Calculated properties

1. θ-Al2O3 [C2/m], +2% uniaxial strain along [001]: PBEsol ε<sub>s</sub> 9.0 [measured: unstrained Al2O3 (amorphous): static permittivity 9.8 (ac value)]
2. ordered InSe<sub>0.5</sub>S<sub>0.5</sub>, atomically thin sheet, +2% in-plane uniaxial strain perpendicular to the shortest lattice vector: PBEsol ionization potential (IP) 6.12 eV
3. BaZnF<sub>4</sub> [#36]: r²SCAN electron effective mass m* 0.53 m_0
4. TlGeTe, atomically thin sheet: PBE average in-plane Young's modulus of the sheet 60.70 N/m
5. BaMnSb2 [I4/mmm], +3% biaxial strain in the (001) plane: LDA net magnetization 0.00 μ_B/atom
6. ordered Ba<sub>0.5</sub>Sr<sub>0.5</sub>ZrO<sub>3</sub> [#123]: PBEsol V/N 14.4 Å^3/atom
7. NaLiMn2S4 [Pmm2], +1% biaxial strain in the (001) plane: vdW-DF2 (remark: not the ground state) density of states N(E) averaged over approximately E<sub>F</sub> ± 0.2 eV 0.410 states/eV per atom, spin polarisation of the electronic states near the Fermi level 84.34 %, maximum site-projected spin moment 3.861 Bohr magnetons
8. 8H-ZnS [#186], -1% [0001] uniaxial strain: r²SCAN cell parameter a 3.817 Å, c-axis lattice parameter 24.65 Å, theoretical density 4.161 g/cc, mean NN distance 2.324 Å, shortest bond length from Zn to its first coordination sphere 2.323 Å, maximum first-shell Zn–neighbour separation r<sub>max</sub> 2.332 Å [measured: unstrained ZnS (8H, P63mc): a = 3.82, c = 24.96 Å; unstrained ZnS (wurtzite, P63mc): density 4.11 g/cm³ (300 K)]
9. Co<sub>2</sub>CuAl<sub>2</sub> [#160]: PET-OMat-S (machine-learned potential) bulk modulus K 128 GPa
10. orthorhombic GeS [Pnma]: rev-vdW-DF2 theoretical density 4.155 g/cc, mean NN distance 2.458 Å, cell parameter a 10.60 Å, b-axis length 3.685 Å, c-axis lattice parameter 4.284 Å, shortest distance between germanium and a neighbouring atom 2.458 Å [measured: density 4.24 g/cm³ (orthorhombic, single crystal, calculated from X-ray cell), a = 10.494, b = 3.642, c = 4.305 Å (orthorhombic layered, single crystal, 300 K, single-crystal XRD, on the paper's own axes)]
11. Ba2SI2 [Ibam], +3% uniaxial strain along [010]: HSE06@PBE calculated min. direct gap 3.592 eV
12. zinc-blende ScN: PBEsol V/N 14.2 Å^3/atom [measured: ScN (Fm-3m): volume 11.46 Å³/atom (diffraction)]